PBEsol gives the (11-20) surface of ferroelectric LiNbO3 (R3c) (10.3 Å film) an ionization potential of 6.98 eV.
HSE06@PBE predicts that a sheet of WMoSTe3 (Pmc21) (2 layers) (remark: doubtful) has an ionization potential of 4.39 eV.
PBE+D3(BJ) gives a 2D sheet of rhombohedral MoS₂ (1 layer) an ionization potential of 5.89 eV. Measurements on MoS2 (2H monolayer, P63/mmc) find an ionisation energy of 6.02 eV (monolayer, UPS).
PBE gives the (11-20) surface of Mg1 O2 Zn1 (R-3m) (4.6 Å film) an ionization potential of 4.35 eV.
PBE gives the (11-20) surface of Sn2CGe (R3m) (7.8 Å film) an ionization potential of 4.22 eV.
PBE+D3 gives a 2D sheet of In1 Te1 (P-6m2) (2 layers) (remark: doubtful) an ionization potential of 5.04 eV.
HSE06@PBE predicts that the (010) surface of Ge5 S1 Te4 (Cm) (4.1 Å film) has an ionization potential of 4.72 eV.
LDA predicts that the (11-20) surface of beta-KBiS₂ (10.2 Å film) has an ionization potential of 4.58 eV.
r2SCAN gives a 2D sheet of Se3 Y2 (R-3m) (1 layer) an ionization potential of 7.07 eV.
r2SCAN predicts that the (001) surface of Ge1 O4 Sn1 (P2/c) (10.1 Å film) has an ionization potential of 7.74 eV.
PBE+D3(BJ) predicts that a 2D sheet of In2 Se1 Te1 (remark: doubtful) has an ionization potential of 5.28 eV.
rVV10 predicts that the (010) surface of α-PbF₂ (Pnma) (7.8 Å film) has an ionization potential of 6.87 eV.
LDA gives the (110) surface of elpasolite Cs₂KScCl₆ (7.8 Å film) an ionization potential of 6.59 eV.
HSE06@PBE gives a sheet of PtAsF (P3m1) (2 layers) (remark: doubtful) an ionization potential of 5.00 eV.
LDA gives a 2D sheet of Mo1 S4 W1 (Pmma) (2 layers) an ionization potential of 5.59 eV.
HSE06@PBE gives the (010) surface of Ta2O5 (Cmmm) (13.1 Å film) an ionization potential of 6.84 eV.
PBE predicts that the (010) surface of TiSiO4 (Cmmm) (9.5 Å film) has an ionization potential of 7.35 eV.
HSE06@PBE predicts that a 2D sheet of S1 Se1 Zr1 (P3m1) (2 layers) (remark: doubtful) has an ionization potential of 6.24 eV.
LDA gives the (010) surface of Hf1 O4 Ti1 (Pc) (9.9 Å film) an ionization potential of 7.48 eV.
PBEsol predicts that the (11-20) surface of Hg5 S1 Se2 Te2 (R3m) (6.6 Å film) has an ionization potential of 5.16 eV.
r2SCAN gives a 2D sheet of S4 Sn1 Zr1 an ionization potential of 6.93 eV.
HSE06@PBE predicts that the (110) surface of In1 P1 (10.4 Å film) has an ionization potential of 5.57 eV. In experiments on it, the ionisation energy is 5.77 eV (single crystal, (110) face, 1x1 surface).
PBEsol+D3(BJ) gives the (11-20) surface of wurtzite AlSb (10.9 Å film) an ionization potential of 5.10 eV. In the lab, AlSb (phase not stated) shows an ionisation energy of 5.22 eV (photothreshold).
r²SCAN+D3(BJ) predicts that a 2D sheet of anti-litharge CuI (3 layers) has an ionization potential of 4.81 eV. As measured, CuI (F-43m) has an ionisation energy of 6 eV (photoemission threshold).